Computed values

| Compound | Space group | Case | lab value | Theory | Result |
|---|---|---|---|---|---|
| barium silicide(11-20) surface | P6/mmm | film 4.1 angstroms in thickness | - | DFT-LDA | work function 3.53 eV |
| YAlO3 | Imma | - | YAlO3 (perovskite, Pnma): formation enthalpy = -1813.4 kJ/mol (298 K) | SevenNet-l3i5+D3(BJ) (machine-learned potential) | formation energy -3.40 eV per atom |
| cubic barium metastannate | Pm-3m | - | shear modulus = 99.9 GPa (polycrystal, 95% dense, ultrasonic pulse-echo), Young's modulus = 244 GPa (ceramic, 298 K, 95% dense), Poisson's ratio = 0.22 (cubic, ceramic, 298 K, about 95% dense, derived from measured E and G) | optB86b-vdW | shear modulus (Hill average) 95.65 GPa; Young's modulus (Hill average) 235.4 GPa; elastic constant C11 275.7 GPa; elastic constant C12 80.67 GPa; elastic constant C44 94.43 GPa; Poisson's ratio (Hill average) 0.231 |
| MgPbF4 | P4/mmm | - | - | HSE06@PBE | calculated band gap 5.02 eV |